| Crystal | Symmetry | Method | Result | measured |
|---|---|---|---|---|
| Sr₄Nb₅O₁₅(100) surface | C2/m | r²SCAN | γ_surf 1.43 J m-2 | - |
| ordered AlGeTe₀.₅Se₀.₅ | R3m | G0W0 with spin-orbit coupling | calculated band gap E_g 1.71 eV | - |
| hexagonal Laves phase NbFe₂ | - | r2SCAN+rVV10 | largest local moment 2.58 μB; magnetization 1.26 T; absolute DOS spin polarization at E_F 44 %; energy by which FM order is favored over the best competing order 24 meV per magnetic atom | - |
| CaVC | P4/nmm | r²SCAN | formation energy -0.34 eV/atom | - |
| PtIn₃(010) surface | Immm | r²SCAN | vacuum work function 3.89 eV | - |
| Ag₂ScSbO₅ | P1̄ | r2SCAN+rVV10 | cell volume per atom 13.9 A^3/atom | - |
| Be4NiO5 | R3m | r²SCAN | crystallographic density D_x 3.90 g/cc; energy above the lowest-energy combination of other phases 99 meV per atom; cohesive energy 5.92 eV/atom | - |
| CaTiF6 | Fm-3m | r²SCAN | bulk elastic modulus 64 GPa | bulk modulus = 29 GPa (powder, 295 K, high-pressure X-ray diffraction) |